Calculated properties

MnTe5 [Cmmm]; LDA (remark: not the ground state); total magnetic moment per atom 0.60 μB per atom
VMnInF6 [P-31c]; MS-B86bl; total magnetic moment per atom 0.78 μB per atom
ZnNi5Fe2 [I4/mmm]; HSE06; total magnetic moment per atom 1.12 μB per atom
SmMnGe [P4/nmm], on the lattice of SmMnSi; PBEsol; total magnetic moment per atom 2.68 μB per atom
NiAu5Ir4 [P4/mmm]; r²SCAN; total magnetic moment per atom 0.45 μB per atom
Ni2PdPtFe6 [P4mm], -4.5% (001) biaxial strain, out-of-plane dimension fixed; HSE06; total magnetic moment per atom 2.03 μB per atom
ReV2S3Se3 [Cm]; rVV10; total magnetic moment per atom 0.09 μB per atom
Ga2Co2Se5 [P-3m1]; rVV10+SOC; total magnetic moment per atom 0.22 μB per atom
Ir8Fe [I4/mmm]; vdW-DF-cx; total magnetic moment per atom 0.16 μB per atom
Au2Pd6V [C2/m], strained +4.5% in shear between [001] and [010]; PBEsol; total magnetic moment per atom 0.09 μB per atom
VMnInCl6 [P312]; mBEEF; total magnetic moment per atom 0.78 μB per atom
MgNiAs [F-43m], with the lattice vectors of NiZnAs; PBEsol; total magnetic moment per atom 0.00 μB per atom
Ni2Rh5Re [I4/mmm]; PBEsol; total magnetic moment per atom 0.08 μB per atom
Cu3CoSc4 [P4/mmm], biaxially strained by -3.6% in the (001) plane; LDA; total magnetic moment per atom 0.02 μB per atom
CuNiRh4 [P3m1]; PBEsol; total magnetic moment per atom 0.24 μB per atom
MnSeO4 [Cmcm], biaxially strained by -0.75% in the (001) plane; r²SCAN; total magnetic moment per atom 0.83 μB per atom
Ga5FeU [P4/mmm]; r²SCAN (remark: doubtful: the run may have ended in a false, metastable or unconverged electronic or spin state); total magnetic moment per atom 0.16 μB per atom
Co5Y2P2 [P4/mmm]; PBEsol+SOC; total magnetic moment per atom 0.06 μB per atom
CoPt2Mo [Cmcm]; LDA; total magnetic moment per atom 0.13 μB per atom
CdMnSn [P4/nmm]; r²SCAN+rVV10 (remark: not the ground state); total magnetic moment per atom 0.00 μB per atom
InNiLi2 [F-43m], with the lattice vectors of Li2PtIn; WC; total magnetic moment per atom 0.00 μB per atom
CaCu5-type Co5Y, +2% [11-20] uniaxial strain; AM05; total magnetic moment per atom 1.19 μB per atom; vs experimental value: unstrained Co5Y (P6/mmm): saturation moment per atom 1.333 μB (4 K, saturation magnetisation)
Sr2MnReO6 [Fm-3m], at 8 GPa; PBEsol (remark: doubtful); total magnetic moment per atom 0.10 μB per atom; vs experimental value: Sr2MnReO6 (double perovskite, P21/c) at ambient pressure: saturation moment per atom 0.28 μB (4.2 K, at 5 T)
Ni4Au5 [C2/m], spin-polarized, FM; BEEF-vdW (remark: doubtful); total magnetic moment per atom 0.12 μB per atom